{"compound": "Cu₃Ni", "space_group": "P6₃/mmc", "system": "using the Cu₃Al cell parameters", "method": "HISS+SOC", "calculated band gap [eV]": 0.00, "experiment": "unstrained Cu0.75Ni0.25 (alloy, Fm-3m): band gap 0 eV (metallic, no gap)"}
{"compound": "silicon(IV) oxide", "space_group": "Cc", "system": "biaxially strained by -0.8% in the (010) plane", "method": "PBEsol", "volume [Å³/atom]": 15.1, "experiment": "unstrained SiO2 (Cc): volume 14.65 Å³/atom (diffraction)"}
{"compound": "La₂CdSi₂", "space_group": "Immm", "method": "PBEsol", "remark": "without LO-TO splitting", "highest zone-center phonon [cm-1]": 339}
{"compound": "Sc₂AlN₃", "space_group": "I4/mmm", "system": "+2% biaxial (001) strain at constant perpendicular cell length", "method": "HSE06", "calculated smallest direct gap [eV]": 1.532, "energy relative to the unstrained cell [meV/atom]": 12.22, "mean in-plane stress, positive in tension [GPa]": 9.105}